Computed values

intermetallic YFeOs (P4_122, no. 91) / DFT (r2SCAN) / formation energy -0.24 eV/atom
Sr3Co2O6 (strontium cobalt oxide) (C2/m, no. 12) / r2SCAN+U / formation energy -2.26 eV/atom
HfAlC (hafnium aluminum carbide) (P4/nmm, no. 129) / DFT (r2SCAN) / formation energy -0.69 eV/atom
intermetallic Mn2FeAl2 (I4/mmm, no. 139) / DFT (r2SCAN) / formation energy -0.21 eV/atom
Sc3Zr3CoSb2 (scandium zirconium cobalt antimonide) (P-62m, no. 189) / DFT-PBEsol / formation energy -0.62 eV/atom
GeIrO3 (Pmn2_1, no. 31) / DFT (r2SCAN) / formation energy -1.12 eV/atom
intermetallic V2AgAl (P4/nmm, no. 129) / DFT (r2SCAN) / formation energy -0.20 eV/atom
MgAl3O (magnesium aluminum oxide) (P3m1, no. 156) / DFT (r2SCAN) / formation energy -1.07 eV/atom
intermetallic PaMn2GaSn (I4mm, no. 107) / DFT (r2SCAN) / formation energy -0.20 eV/atom
In2MoO6 (indium molybdenum oxide) (P2/c, no. 13) / DFT (r2SCAN) / formation energy -1.94 eV/atom
V5S8 (vanadium sulfide) (C2/m, no. 12) / DFT (r2SCAN) / formation energy -1.20 eV/atom
intermetallic Li2Fe3Pd3Al8 (Pm-3m, no. 221) / DFT-PBEsol / formation energy -0.50 eV/atom
intermetallic Sc4Co3NiIn2 (Amm2, no. 38) / DFT (r2SCAN) / formation energy -0.35 eV/atom
intermetallic CrRu4Ga2Al (I4_1/amd, no. 141) / DFT (r2SCAN) / formation energy -0.37 eV/atom
InCuCo2MnSi (R3m, no. 160) / DFT (r2SCAN) / formation energy -0.20 eV/atom
Hg2W9O27 (mercury tungsten oxide) (Cmc2_1, no. 36) / hybrid DFT (HSE06) / formation energy -1.98 eV/atom
CaNiScO4 (Pnma) / r2SCAN+U / formation energy -2.64 eV/atom
ZnMoO3 (C2/c) / r2SCAN+U / formation energy -1.83 eV/atom
SbAsS3 (P2_1/c, no. 14) / r2SCAN+rVV10 / formation energy -0.22 eV/atom
intermetallic Nb3Mn (Immm, no. 71) / DFT (r2SCAN) / formation energy 0.09 eV/atom
In2TeS2 (I4_1md, no. 109) / r2SCAN+rVV10 / formation energy -0.62 eV/atom
intermetallic Cr2Bi3 (Pm, no. 6) / r2SCAN+rVV10 / formation energy 0.05 eV/atom
La4Fe6O15 (lanthanum iron oxide) (Cm, no. 8) / DFT (r2SCAN) / formation energy -2.50 eV/atom
Tl3PbNi4O14 (thallium lead nickel oxide) (R-3m, no. 166) / DFT (r2SCAN) / formation energy -0.80 eV/atom
LiCoS4C4N4 (P2/m, no. 10) / r2SCAN+rVV10 / formation energy 0.03 eV/atom
WSi (tungsten silicide) (P2_13, no. 198) / DFT (r2SCAN) / formation energy -0.16 eV/atom
CaZn2CoTe4 (calcium zinc cobalt telluride) (P-1, no. 2) / DFT (r2SCAN) / formation energy -0.70 eV/atom
V2SiSe5 (P-1, no. 2) / r2SCAN+rVV10 / formation energy -0.78 eV/atom
YZnGaO4 (yttrium zinc gallium oxide) (P4_122, no. 91) / DFT (r2SCAN) / formation energy -2.49 eV/atom
Ni2WO6 (Pc, no. 7) / r2SCAN+U / formation energy -1.52 eV/atom
V2AsO6 (C2) / r2SCAN+U / formation energy -2.10 eV/atom
KFeO2 (potassium iron oxide) (Pna2_1, no. 33) / hybrid DFT (HSE06) / formation energy -1.78 eV/atom [lab value: KFeO2 (Pbca): formation enthalpy = -691 kJ/mol (298 K, thermochemical tables)]